In3CdBi (P2_1/m) | DFT-PBEsol | volume: 26.0 Å³ per atom
Pb5MgSe3Te3 (P3m1), under biaxial strain of -4.5% in the (11-20) plane | DFT (r2SCAN) | volume: 29.1 Å³ per atom
N (P63/mmc), at 1 GPa | r2SCAN+D3(BJ) | volume: 17.3 Å³ per atom
Cs3H2F (Cmcm) | SevenNet-0 (machine-learned potential) | volume: 32.2 Å³ per atom
Fe3Cu (P63/mmc) | PET-OMat-S (machine-learned potential) | volume: 10.4 Å³ per atom
UPTe (P4/nmm) | DFT-PBEsol | volume: 22.5 Å³ per atom [observed: UPTe (I4/mmm): volume = 23.85 Å³/atom (diffraction)]
NbMoCo10 (P312), pressure: 1.5 GPa | PET-OMat-S (machine-learned potential) | volume: 11.5 Å³ per atom
AgPb2GaS4 (Pmn21) | PET-MAD-S 1.6 (machine-learned potential) | volume: 27.5 Å³ per atom